rVV10 run on 2H-molybdenum(IV) selenide, substitutional calcium impurity at the molybdenum site (Ca_Mo), 5.56% Ca (remark: doubtful: the moment doesn't fit the electron count, so bands are partly filled on this k-mesh) finished: computed largest Eg near the Fermi energy = 0.376 eV, computed E_LUMO − E_HOMO = 0.000 eV [experimental value: undoped MoSe2 (P63/mmc): band gap 1.2 eV (single crystal, optical absorption)]
HISS run on In2GeSTe2 [I4mm] finished: DOS within ~0.2 eV of EF = 0.387 states/eV per atom
r2SCAN+SOC run on MgLaRhGe2 [I-4m2] finished: DOS within ~0.4 eV of EF = 0.486 states/eV per atom
HSE06 run on TaNbMoMn [P4mm], (110) surface, 6.6 Å film finished: largest local spin magnetic moment μ_spin = 3.908 Bohr magnetons